When Li2InAlTe4 [I-4] is calculated with HSE06, the calculated lowest direct bandgap is 2.73 eV. When LiCuF2 [R-3m] is calculated with HSE06, the calculated lowest direct bandgap is 4.66 eV. When Mg2ZnO3 [P-3m1] is calculated with HSE06, the calculated lowest direct bandgap is 5.08 eV. We ran HSE06 on Ca3Ga3TaSi2O14 [P321] and found that its calculated lowest direct bandgap is 5.98 eV. When AgCuZnGeTe4 [I-4] is calculated with HSE06, the calculated lowest direct bandgap is 0.99 eV and the calculated Eg (with SOC) is 0.73 eV. When ScSbS3 [P21/m] is calculated with HSE06, the calculated lowest direct bandgap is 1.71 eV. When BaSrO2 [R-3m] is calculated with HSE06, the calculated lowest direct bandgap is 3.98 eV. When Cu2MgSnTe4 [I-42m] is calculated with HSE06, the calculated lowest direct bandgap is 0.91 eV and the calculated Eg (with SOC) is 0.69 eV. When GaSI [Pca21] is calculated with HSE06, the calculated lowest direct bandgap is 3.04 eV. When Al2GeSe [I-42d] is calculated with HSE06, the calculated lowest direct bandgap is 2.00 eV and the calculated Eg (with SOC) is 1.80 eV. We ran HSE06 on MgAs2 [I4122] and found that its calculated lowest direct bandgap is 1.50 eV. We ran rev-vdW-DF2 on orthorhombic GeSe (spin-restricted) and found that its calculated lowest direct bandgap is 0.90 eV. In the lab, GeSe (Pnma) shows a smallest direct gap of 1.15 eV (single crystal, room-temperature absorption). When BaSr2Br6 [P-31m] is calculated with HSE06, the calculated lowest direct bandgap is 5.71 eV and the calculated Eg (with SOC) is 5.62 eV. When YPS4 [P-1] is calculated with HSE06, the calculated lowest direct bandgap is 3.15 eV and the calculated Eg (with SOC) is 3.05 eV. When Li2MgSi [P-43m] is calculated with HSE06, the calculated lowest direct bandgap is 0.61 eV. We ran HSE06 on AuSiP [R3m] and found that its calculated lowest direct bandgap is 1.65 eV. When Li6ZnCl8 [Fm-3m] is calculated with HSE06, the calculated lowest direct bandgap is 6.05 eV. We ran HSE06 on Y2MoO6 [I-42m] and found that its calculated lowest direct bandgap is 5.24 eV. We ran HSE06 on NaBa2IO6 [Fm-3m] and found that its calculated lowest direct bandgap is 4.39 eV. We ran HSE06 on palmierite-type Ba3Nb2O8 [R-3m] and found that its calculated lowest direct bandgap is 6.28 eV. When Na4Al3Si3O12(OCN) [Ccc2] is calculated with HSE06, the calculated lowest direct bandgap is 6.03 eV. When galaxite (MnAl2O4) is calculated with SCAN, the calculated lowest direct bandgap is 3.17 eV. We ran HSE06 on Li2(BF4)F [I41/amd] and found that its calculated lowest direct bandgap is 10.25 eV. We ran r2SCAN on BaThSb2 [R-3m] and found that its calculated lowest direct bandgap is 0.73 eV. When CaGe(BO3)2 [R-3] is calculated with HSE06, the calculated lowest direct bandgap is 6.90 eV. We ran HSE06 on La2CuS4 [P21/c] and found that its calculated lowest direct bandgap is 2.47 eV and its calculated Eg (with SOC) is 2.46 eV. We ran HSE06 on Ca3BN3 [P4/mmm] and found that its calculated lowest direct bandgap is 1.34 eV. When Mo2TeS3 [P3m1] is calculated with HSE06, the calculated lowest direct bandgap is 1.14 eV and the calculated Eg (with SOC) is 0.56 eV. We ran r2SCAN+U+rVV10 on SrCeV2O8 [I-4m2] and found that its calculated lowest direct bandgap is 1.91 eV. When CuInTe2 [I-42d] is calculated with HSE06, the calculated lowest direct bandgap is 1.02 eV. As measured, CuInTe2 (I-42d) has a band gap of 1.06 eV. When In2MoO4(TeO3)2 [P21/c] is calculated with HSE06, the calculated lowest direct bandgap is 4.03 eV and the calculated Eg (with SOC) is 3.96 eV. When B20 RuGe [P213] is calculated with HSE06, the calculated lowest direct bandgap is 0.70 eV, the ρ_calc is 10.26 g/cm^3 and the ΔE vs. competing phases is -46 meV per atom. As measured, RuGe (P213) has a band gap of 0.15 eV (B20 cubic, ceramic, electrical resistivity).